First-principles data

formula & symmetry & case & observed & theory & result \\
\hline
Ba₃As₂P₄N₈O₆ & P1̄ & -2.4% uniaxial deformation along [001] & - & r2SCAN & lattice constant a 6.431 Å; lattice constant b 7.499 Å; lattice constant c 7.348 Å; density 4.755 g/cm³; mean distance to the nearest neighbour 1.752 Å; shortest distance from Ba to its first shell of neighbours 2.741 Å \\
W2IrPt & Pmm2 & - & - & r2SCAN & lattice constant a 2.757 Å; lattice constant b 4.464 Å; lattice constant c 4.886 Å; density 20.85 g/cm³; mean distance to the nearest neighbour 2.739 Å; shortest distance from W to another atom 2.737 Å \\
ordered CdS₀.₈Se₀.₂ & R3m & - & - & HSE06 & lattice constant a 4.196 Å; lattice constant c 51.46 Å; density 4.883 g/cm³; mean distance to the nearest neighbour 2.557 Å \\
ScPdAu₄ & C2/m & - & - & PBEsol & lattice constant a 5.035 Å; lattice constant b 8.623 Å; lattice constant c 5.008 Å; density 15.49 g/cm³; mean distance to the nearest neighbour 2.802 Å; β of the conventional cell 112.2 ° \\
KZn₂BO₃Cl₂ & R32 & - & a = 4.962, c = 26.386 Å (293 K, X-ray diffraction) & HSE06 & lattice constant a 4.957 Å; lattice constant c 26.85 Å; density 2.612 g/cm³; mean distance to the nearest neighbour 1.905 Å; mean distance from Zn to its 3 nearest neighbours 1.955 Å \\
ScAlN2 & P3m1 & - & - & r2SCAN & lattice constant a 3.323 Å; lattice constant c 5.184 Å; density 3.347 g/cm³; mean distance to the nearest neighbour 1.939 Å; shortest distance from Sc to its first shell of neighbours 2.026 Å; longest distance from Sc to its first shell of neighbours 2.163 Å \\
scheelite zirconium orthogermanate & - & (001) plane strained biaxially by +3% & unstrained ZrGeO4 (I41/a): a = 4.866, c = 10.55 Å (diffraction) & r2SCAN & lattice constant a 5.019 Å; lattice constant c 10.33 Å; density 5.815 g/cm³; mean distance to the nearest neighbour 1.861 Å; shortest distance from Ge to its first shell of neighbours 1.792 Å; longest distance from Ge to its first shell of neighbours 1.792 Å \\
HfNb₅Pd₂ & Immm & (100) plane strained biaxially by -2% & - & r2SCAN & lattice constant a 3.652 Å; lattice constant b 4.323 Å; lattice constant c 17.64 Å; density 10.20 g/cm³; mean distance to the nearest neighbour 2.769 Å; shortest distance from Pd to its first shell of neighbours 2.735 Å \\
CuBiS₂ & Pnma & at 3 GPa & CuBiS2 (Pnma): a = 6.134, b = 3.911, c = 14.548 Å (diffraction, on the paper's own axes); CuBiS2 (emplectite, Pnma) at ambient pressure: density = 6.38 g/cm³ (298 K) & r2SCAN & lattice constant a 6.117 Å; lattice constant b 3.858 Å; lattice constant c 14.23 Å; density 6.660 g/cm³; mean distance to the nearest neighbour 2.344 Å; shortest distance from S to its first shell of neighbours 2.258 Å \\
PbHgSSe & P3m1 & - & - & r2SCAN & lattice constant a 4.293 Å; lattice constant c 7.179 Å; density 7.519 g/cm³; mean distance to the nearest neighbour 2.644 Å \\
ordered In₀.₂₅Ga₀.₂₅Al₀.₅N & R3̄m & - & - & r2SCAN & lattice constant a 2.999 Å; lattice constant c 29.66 Å; density 6.352 g/cm³; mean distance to the nearest neighbour 2.094 Å; shortest distance from Al to its first shell of neighbours 2.054 Å; longest distance from Al to its first shell of neighbours 2.072 Å \\
Cd3PBrI2 & Pm & - & - & r2SCAN & lattice constant a 7.223 Å; lattice constant b 4.436 Å; lattice constant c 7.762 Å; density 4.688 g/cm³; mean distance to the nearest neighbour 2.638 Å; β of the conventional cell 91.28 ° \\